formula	symmetry	case	measured	theory	remark	calculated smallest direct gap [eV]
CsAu3O2	P-3m1	-	-	DFT-r2SCAN	-	2.320
tausonite (TiSrO3)	-	-	smallest direct gap = 3.75 eV (perovskite, ellipsometry)	GW (G₀W₀@PBE)	-	3.750
rhombohedral ZnK2C2O6	R-3m	-	-	DFT-r2SCAN	-	3.684
monoclinic Zn3Mg3SSe5	Cm	(001) plane strained biaxially by +2.25%	-	HSE06@PBE	-	2.424
Cs2Pb2Br3I3	Pmm2	-	Cs2Pb2Br3I3 (alloy, Pnma): band gap = 2.17 eV (film, 295 K, optical absorption)	DFT-PBE	-	1.674
HfPtSi	F-43m	-	-	PBEsol0	-	3.677
orthorhombic NbNaO3	Pnma	-	NbNaO3 (Pbcm): smallest direct gap = 4.45 eV (295 K, spectroscopic ellipsometry)	DFT (LDA)	-	1.905
orthorhombic InCuPI	I2_12_12_1	-	-	DFT-PBE	-	0.414
WMoS4	Pmma	at 2 GPa	WMoS4 (alloy, P63/mmc) at ambient pressure: smallest direct gap = 1.85 eV (photoluminescence)	DFT-HSE06	-	1.908
trigonal ZnPbSSe	P3m1	-	-	HSE06@PBE	doubtful: the step to a band edge, which was taken from another method's bands, may not hold here	0.620
tetragonal Hf3SrBa2O9	P4/mmm	-	-	HSEsol	-	5.313
monoclinic Zn3MgSe2Te2	Pm	-	-	DFT-HSE06	-	2.050